Task: estimate the DFT (PBEsol) result for IrV3N [Pm-3m, cubic].
Answer: formation energy -0.83 eV per atom

Task: estimate the rVV10 result for C10H4Br2N4S4 [P2_1/c, monoclinic].
Answer: formation energy 0.11 eV per atom

Task: estimate the r2SCAN-L result for Au2TlSb [P4/mmm, tetragonal].
Answer: volume 24.7 Å³ per atom

Q: What does PET-OMat-S (machine-learned potential) give for Sn8TlAlZn6Ba4 [I-42m, tetragonal]?
A: The volume is 27.5 Å³ per atom.

Task: estimate the rev-vdW-DF2 result for Pt5SSe4Te5 [P3m1, trigonal] (ε_biax = +1% in the (0001) plane).
Answer: volume 22.4 Å³ per atom

Task: estimate the mBJ result for Mg3BN3 [P4/mmm, tetragonal] (under biaxial strain of +2% in the (001) plane, other dimensions fixed).
Answer: onset of strong absorption (10 per μm) 4.441 eV, reflectance at 589 nm 11.67 %, refractive index at 589 nm 2.037, extinction coefficient at 589 nm 0.032, refractive index at 193 nm 2.335 and extinction coefficient at 193 nm 0.569

Q: What does DFT (r2SCAN) give for LuAgSi [P-62m] (+2.25% shear strain between [1-100] and [11-20])?
A: The mean distance to the nearest neighbour is 2.714 Å, the shortest distance from Ag to its first shell of neighbours is 2.608 Å and the longest distance from Ag to its first shell of neighbours is 3.280 Å.

Task: estimate the DFT-LDA result for Ni2PdPtFe4 [Cmmm, orthorhombic].
Answer: Poisson's ratio (Hill average) 0.306, longitudinal speed of sound in a polycrystal 5.742 km/s, transverse speed of sound in a polycrystal 3.037 km/s and elastic Debye temperature 445.4 K

Q: What does SevenNet-l3i5 (machine-learned potential) give for Al2BiLuO6 [P4/mmm, tetragonal]?
A: The volume is 10.4 Å³ per atom.

Q: What does hybrid DFT (HSE06) give for MgHgZn2Te4 [R3m]?
A: The calculated band gap is 1.32 eV.

Q: What does DFT (PBEsol) give for VTe [Cmcm, orthorhombic] (ε_[100] = +1.2%, uniaxial)?
A: The energy relative to the unstrained cell is 0.994 meV/atom and the uniaxial stress, positive in tension is 1.305 GPa.

Task: estimate the DFT (r2SCAN) result for Al5Ni3 [C2/m, monoclinic] (ε_biax = +3% in the (001) plane).
Answer: volume 13.4 Å³ per atom

Q: What does HSE06+D3 give for beta-GaS (ε_[11-20] = +1.5%, uniaxial)?
A: The volume is 22.2 Å³ per atom.
In the lab, unstrained GaS (P63/mmc) shows a volume of 21.57 Å³/atom (diffraction).

Task: estimate the HSE06+D3 result for CO2 [P4_2/mnm, tetragonal] (under 4 GPa pressure).
Answer: volume 11.8 Å³ per atom
Experiment gives CO2 (Pa-3) at ambient pressure a volume of 14.82 Å³/atom (150 K, diffraction).

Task: estimate the MGGAC result for AlScAgLiS4 [I-4, tetragonal].
Answer: hole mass (harmonic mean over directions) 1.994 m_e

Q: What does DFT (PBEsol) give for SnSr2Sb2 [Cmc2_1, orthorhombic] (same cell size and shape as Sr2ZnSb2)?
A: The mean distance to the nearest neighbour is 3.070 Å and the mean distance from the Sn site to its 4 nearest neighbours is 3.087 Å.

Q: What does DFT (PBEsol) give for HgIr7 [Fm-3m, cubic] (ε_biax = -1.5% in the (111) plane)?
A: The volume is 14.4 Å³ per atom.

Task: estimate the DFT (PBEsol) result for SnY4PTe2 [P2/m, monoclinic].
Answer: density 5.874 g/cm³, mean distance to the nearest neighbour 2.922 Å, lattice constant a 7.322 Å, lattice constant b 4.199 Å, lattice constant c 7.401 Å and β of the conventional cell 109.1 °

Q: What does WC give for Al2InScN4 [Cmmm, orthorhombic] (under 6 GPa pressure)?
A: The calculated smallest direct gap is 2.718 eV.

Task: estimate the EAM (force field) result for Al5Ag4 [P-1, triclinic].
Answer: volume 16.7 Å³ per atom

Q: What does DFT (PBEsol) give for MnKRbF6 [F-43m, cubic] (parallel magnetic moments)?
A: The magnetic moment is 0.33 μB per atom.

Q: What does DFT-LDA give for Ne [P6_3/mmc, hexagonal]?
A: The volume is 14.1 Å³ per atom.

Q: What does TM give for Pt2ZrSe6 [C2/m, monoclinic]?
A: The hole mass (harmonic mean over directions) is 0.521 m_e.

Q: What does AM05 give for PtPdSi2 [P21/m] (+1.2% biaxial strain in the (010) plane)?
A: The density of states within about 0.2 eV of the Fermi level is 0.258 states/eV per atom.